DFT results

When tetragonal Ge3Se4 (I-42m) is calculated with r2SCAN+rVV10, the calculated density is 5.82 g/cm^3, the E_hull (compound itself excluded from the hull) is 187 meV atom⁻¹, the atomisation energy per atom is 3.36 eV per atom and the total DOS at the Fermi energy is 0.40 per eV per atom.
We ran r2SCAN+rVV10 on orthorhombic CaV2O4 (Pnma) and found that its total magnetic moment per atom is 0.00 μB per atom.
In experiments on Sr3Fe2O5Br2 (I4/mmm), the ordered moment is 4.08 μB (for Fe, 4 K, neutron powder diffraction). When tetragonal Sr3Fe2O5Br2 (I4/mmm) is calculated with HSE06+D3, the highest magnetic moment on any atom is 3.79 μ_B, the saturation magnetization is 0.00 T and the energy change from FM to the most stable non-FM ordering is -283 meV per magnetic atom.
When the hexagonal Sr3IrN3(21-30) surface (P63/m) is calculated with r²SCAN, the surface energy γ is 0.67 J/m^2.
When orthorhombic MnSc2Se2S2 (Imma) is calculated with r²SCAN, the bulk modulus K is 70 GPa.
When tetragonal La2Pd3P4 (P-4m2) is calculated with r²SCAN, the shear modulus is 57 GPa and the elastic modulus is 147 GPa.
We ran r2SCAN+DMFT at 600 K with a fixed double counting, paramagnetic on YCoGa3Ge (I4/mmm) (double counting: fixed, bands: r2scan, kelvin: 600) and found that its Eg (DMFT, paramagnetic) is 0.0 eV, its long-lived local magnetic moment (DMFT) is 0.47 μ_B and its DMFT local moment μ_loc (instantaneous) is 1.396 μ_B.
We ran r²SCAN on tetragonal ScPd2Si2 (I4/mmm) and found that its total magnetic moment per atom is 0.00 μB per atom.
When Sr2GaNbO6 (I4/m) is calculated with r²SCAN, the V/N is 12.3 Å3/atom.
When the (112) surface of Fe3Pt4Al (P4/mmm) is calculated with r²SCAN, the surface energy γ is 1.69 J/m^2.
When hexagonal Zr2N2Se (P63/mmc) is calculated with HSE, the theoretical Eg is 1.15 eV.
When the L10 TiRh(211) surface is calculated with r²SCAN, the workfunction is 3.91 eV.